Calculated properties

r2SCAN gives PdNiGeSi (space group Pm) (at 6 GPa) an a-axis lattice constant of 5.418 Å, a lattice constant b of 3.391 Å, a unit-cell edge length c of 11.81 Å, a density ρ of 8.136 g/cm^3, an average nearest-neighbor distance of 2.343 Å and a shortest Ge nearest-neighbour distance of 2.340 Å. r2SCAN predicts that hunchunite (Au2Pb) has an a-axis lattice constant of 8.047 Å, a density ρ of 15.32 g/cm^3, an average nearest-neighbor distance of 3.009 Å, a shortest Au nearest-neighbour distance of 2.845 Å and a longest Au bond length in the first coordination shell of 2.845 Å. Experimentally, it has a = 7.91 Å (C15 (Cu2Mg type)). PBEsol gives double perovskite Ba2CaTeO6 (at 3 GPa) an a-axis lattice constant of 8.301 Å, a density ρ of 6.251 g/cm^3 and an average nearest-neighbor distance of 2.158 Å. When Ba2CaTeO6 (cubic double perovskite (elpasolite type), Fm-3m) at ambient pressure is measured, a = 8.354 Å (single crystal, 293 K, single-crystal X-ray diffraction). When Ba2CaTeO6 (perovskite-type, Fm-3m) at ambient pressure is measured, the density is 6.04 g/cm³ (X-ray density). PBEsol predicts that Hf2ZrMoN4 (space group P3m1) has an a-axis lattice constant of 3.040 Å, a unit-cell edge length c of 11.39 Å, a density ρ of 10.93 g/cm^3, an average nearest-neighbor distance of 2.239 Å, a shortest Mo nearest-neighbour distance of 2.204 Å and a longest Mo bond length in the first coordination shell of 2.248 Å. PBE gives GeSi2N4 (space group Cc) an a-axis lattice constant of 6.581 Å, a lattice constant b of 9.398 Å, a unit-cell edge length c of 5.724 Å, a density ρ of 4.232 g/cm^3, an average nearest-neighbor distance of 1.763 Å and a cell angle beta (conventional cell) of 125.0 deg. r2SCAN predicts that Lu2YSc3O9 (space group P3m1) (-1.5% biaxial strain in the (0001) plane) has an a-axis lattice constant of 3.451 Å, a unit-cell edge length c of 17.33 Å, a density ρ of 6.670 g/cm^3, an average nearest-neighbor distance of 2.156 Å, a shortest Y nearest-neighbour distance of 2.133 Å and a longest Y bond length in the first coordination shell of 2.133 Å. PBEsol gives RuSe2 (ruthenium diselenide) (space group Pnnm) an a-axis lattice constant of 4.845 Å, a lattice constant b of 5.938 Å, a unit-cell edge length c of 3.748 Å, a density ρ of 7.978 g/cm^3, an average nearest-neighbor distance of 2.440 Å and a shortest Ru nearest-neighbour distance of 2.440 Å. Experimentally, RuSe2 (pyrite, Pa-3) has a density of 8.25 g/cm³. PBEsol gives rhombohedral lithium niobate (space group R3c) (-1.5% biaxial strain in the (11-20) plane) an a-axis lattice constant of 5.088 Å, a unit-cell edge length c of 13.61 Å, a density ρ of 4.769 g/cm^3, an average nearest-neighbor distance of 1.908 Å, a shortest Nb nearest-neighbour distance of 1.875 Å and a longest Nb bond length in the first coordination shell of 2.114 Å. Measurements on unstrained LiNbO3 (R3c) find a = 5.147, c = 13.856 Å (stoichiometric) and a density of 4644 kg/m³ (single crystal, 277 K). PBE+U predicts that K2NiAs2O7 (space group P2_12_12) has an a-axis lattice constant of 8.247 Å, a lattice constant b of 8.509 Å and a unit-cell edge length c of 5.830 Å. PBE predicts that InGa2As3 (space group Imm2) has an a-axis lattice constant of 4.158 Å, a lattice constant b of 12.49 Å, a unit-cell edge length c of 5.906 Å, a density ρ of 5.188 g/cm^3 and an average nearest-neighbor distance of 2.515 Å. PBE+U predicts that Fe6HgO8 (space group Fm-3m) has an a-axis lattice constant of 9.616 Å. PBEsol gives GeSi2C2 (space group R3m) (+0.8% biaxial strain in the (0001) plane) an a-axis lattice constant of 3.232 Å, a unit-cell edge length c of 41.51 Å, a density ρ of 4.054 g/cm^3, an average nearest-neighbor distance of 1.964 Å, a shortest Si nearest-neighbour distance of 1.877 Å and a longest Si bond length in the first coordination shell of 2.357 Å. r2SCAN gives ZrNbN2 (space group Imma) an a-axis lattice constant of 6.369 Å, a lattice constant b of 8.993 Å, a unit-cell edge length c of 6.354 Å, a density ρ of 7.744 g/cm^3 and an average nearest-neighbor distance of 2.243 Å. PBE predicts that Mo3IrO8 (space group R-3) (-1.6% biaxial strain in the (0001) plane) has an a-axis lattice constant of 6.942 Å, a unit-cell edge length c of 8.741 Å, a density ρ of 8.303 g/cm^3, an average nearest-neighbor distance of 2.016 Å, a shortest Mo nearest-neighbour distance of 2.008 Å and a longest Mo bond length in the first coordination shell of 2.045 Å. PBEsol gives Cd3Ga2O6 (space group R3m) (+3% uniaxial strain along [11-20]) an a-axis lattice constant of 3.302 Å, a unit-cell edge length c of 45.28 Å, a density ρ of 6.511 g/cm^3, an average nearest-neighbor distance of 2.041 Å, a shortest O nearest-neighbour distance of 1.917 Å and a longest O bond length in the first coordination shell of 2.206 Å. PBEsol gives zinc-blende boron phosphide (space group F-43m) an a-axis lattice constant of 4.521 Å, a density ρ of 3.003 g/cm^3, an average nearest-neighbor distance of 1.958 Å, a shortest B nearest-neighbour distance of 1.958 Å and a longest B bond length in the first coordination shell of 1.958 Å. In the lab, BP (F-43m) shows a = 4.54 Å (300 K) and a density of 2.97 g/cm³ (sphalerite, theoretical (X-ray) density). PBE+U gives RbCdVF6 (space group Imma) an a-axis lattice constant of 7.648 Å, a lattice constant b of 7.863 Å and a unit-cell edge length c of 10.74 Å. PBE gives TaO2F (tantalum dioxyfluoride) (space group P4_2/mmc) (at 6 GPa) an a-axis lattice constant of 3.935 Å, a unit-cell edge length c of 7.702 Å, a density ρ of 6.458 g/cm^3, an average nearest-neighbor distance of 1.947 Å, a shortest Ta nearest-neighbour distance of 1.925 Å and a longest Ta bond length in the first coordination shell of 1.968 Å. PBE gives Mg3ZnO4 (space group R3m) (+1% biaxial strain in the (0001) plane) an a-axis lattice constant of 3.037 Å, a unit-cell edge length c of 60.02 Å, a density ρ of 4.204 g/cm^3, an average nearest-neighbor distance of 2.142 Å, a shortest Zn nearest-neighbour distance of 2.160 Å and a longest Zn bond length in the first coordination shell of 2.171 Å. r2SCAN+rVV10 gives Ga2NI (space group P-6m2) an a-axis lattice constant of 3.268 Å, a unit-cell edge length c of 18.52 Å, a density ρ of 5.437 g/cm^3 and an average nearest-neighbor distance of 2.409 Å. rev-vdW-DF2 gives PtPdSe4 (space group P2_1/c) (at 0.5 GPa) an a-axis lattice constant of 5.790 Å, a lattice constant b of 5.920 Å, a unit-cell edge length c of 7.672 Å, a density ρ of 7.798 g/cm^3, an average nearest-neighbor distance of 2.447 Å and a shortest Se nearest-neighbour distance of 2.439 Å. PBE+D3(BJ) gives SrHgPBr (space group Pmm2) (-1% uniaxial strain along [010]) an a-axis lattice constant of 4.545 Å, a lattice constant b of 5.858 Å, a unit-cell edge length c of 4.347 Å, a density ρ of 5.726 g/cm^3, an average nearest-neighbor distance of 2.759 Å and a shortest Br nearest-neighbour distance of 3.089 Å. r2SCAN predicts that TaNbAsP (space group Pmm2) (+0.75% biaxial strain in the (001) plane) has an a-axis lattice constant of 3.410 Å, a lattice constant b of 3.420 Å, a unit-cell edge length c of 11.52 Å, a density ρ of 9.387 g/cm^3, an average nearest-neighbor distance of 2.569 Å and a shortest As nearest-neighbour distance of 2.609 Å. PBEsol predicts that InPbS2 (space group P4/mmm) has an a-axis lattice constant of 4.067 Å, a unit-cell edge length c of 5.771 Å, a density ρ of 6.719 g/cm^3 and an average nearest-neighbor distance of 2.876 Å. rev-vdW-DF2 gives InGaCl2Br2 (space group C2/m) (-1% biaxial strain in the (100) plane) an a-axis lattice constant of 11.67 Å, a lattice constant b of 3.665 Å, a unit-cell edge length c of 8.090 Å, a density ρ of 4.287 g/cm^3, an average nearest-neighbor distance of 2.585 Å and a shortest In nearest-neighbour distance of 3.171 Å. PBEsol predicts that TiPtSi (space group Pnma) (-3% biaxial strain in the (001) plane) has an a-axis lattice constant of 6.111 Å, a lattice constant b of 3.667 Å, a unit-cell edge length c of 7.507 Å, a density ρ of 10.70 g/cm^3, an average nearest-neighbor distance of 2.445 Å and a shortest Pt nearest-neighbour distance of 2.386 Å. When TiPtSi (Pnma) is measured, a = 6.336, b = 3.802, c = 7.337 Å (powder XRD, on the paper's own axes). PBE gives SrCaAl2O6 (space group P4/mmm) (at 3 GPa) an a-axis lattice constant of 5.336 Å, a unit-cell edge length c of 3.766 Å, a density ρ of 4.299 g/cm^3, an average nearest-neighbor distance of 2.039 Å, a shortest Ca nearest-neighbour distance of 2.646 Å and a longest Ca bond length in the first coordination shell of 2.668 Å. PBE gives Sr4ScNbO8 (space group C2/m) an a-axis lattice constant of 13.40 Å, a lattice constant b of 4.047 Å, a unit-cell edge length c of 8.118 Å, a density ρ of 4.879 g/cm^3, an average nearest-neighbor distance of 2.147 Å and a cell angle beta (conventional cell) of 107.7 deg. PBEsol gives HfNbTi2Si4 (space group Pmmm) (+0.8% biaxial strain in the (100) plane) an a-axis lattice constant of 3.598 Å, a lattice constant b of 4.455 Å, a unit-cell edge length c of 7.649 Å, a density ρ of 6.495 g/cm^3, an average nearest-neighbor distance of 2.612 Å and a shortest Hf nearest-neighbour distance of 2.679 Å. PBEsol gives normal spinel magnesium aluminate an a-axis lattice constant of 8.106 Å, a density ρ of 3.549 g/cm^3, an average nearest-neighbor distance of 1.926 Å, a shortest Al nearest-neighbour distance of 1.923 Å and a longest Al bond length in the first coordination shell of 1.923 Å. In the lab, it shows a = 8.08 Å (fcc, 298 K) and a density of 3.6 g/cm³ (spinel, 296 K). r2SCAN predicts that Ti3MoCN (space group Imm2) (+3% uniaxial strain along [010]) has an a-axis lattice constant of 4.136 Å, a lattice constant b of 4.381 Å, a unit-cell edge length c of 8.665 Å, a density ρ of 5.618 g/cm^3, an average nearest-neighbor distance of 2.032 Å and a shortest N nearest-neighbour distance of 2.039 Å. PBEsol predicts that SnGe (space group P-6m2) (+1% biaxial strain in the (11-20) plane) has an a-axis lattice constant of 4.332 Å, a unit-cell edge length c of 7.176 Å, a density ρ of 5.492 g/cm^3, an average nearest-neighbor distance of 2.571 Å, a shortest Sn nearest-neighbour distance of 2.651 Å and a longest Sn bond length in the first coordination shell of 2.858 Å.